1. RbAlF4 (space group P4/mbm): DFT (LDA) average volume per atom 12.9 Å³/atom; vs measured: volume 13.75 Å³/atom (diffraction)
2. PbSrCu2Lu2S6 (space group #38), -1.5% [100] uniaxial strain: hybrid DFT (HSE06) average volume per atom 21.0 Å³/atom
3. RhCo4Ir3 (space group #99), pressure: 3 GPa: DFT (r2SCAN) average volume per atom 12.5 Å³/atom
4. AlTaCo2 (space group #123): rSCAN average volume per atom 12.5 Å³/atom
5. Ta2Mo2S7Te (space group P3m1): r²SCAN+D3(BJ) average volume per atom 19.5 Å³/atom
6. Bi3Sc4Se (space group #65), atomic ordering with P2/m symmetry: DFT-PBEsol average volume per atom 24.6 Å³/atom
7. SnZn2Pt (space group #194): DFT-PBEsol average volume per atom 17.4 Å³/atom
8. CoMoTi (space group #44): DFT (r2SCAN) average volume per atom 13.9 Å³/atom
9. Au3AgIn3Sb2 (space group I-4m2): hybrid DFT (HSE06) average volume per atom 24.2 Å³/atom
10. In5Al3As4Sb4 (space group R3m): DFT (LDA) average volume per atom 28.6 Å³/atom
11. AuNi6Pt (space group #123): PET-OMat-S (machine-learned potential) average volume per atom 12.3 Å³/atom
12. Si2H8N2 (space group #14), pressure: 2 GPa: rVV10 average volume per atom 9.1 Å³/atom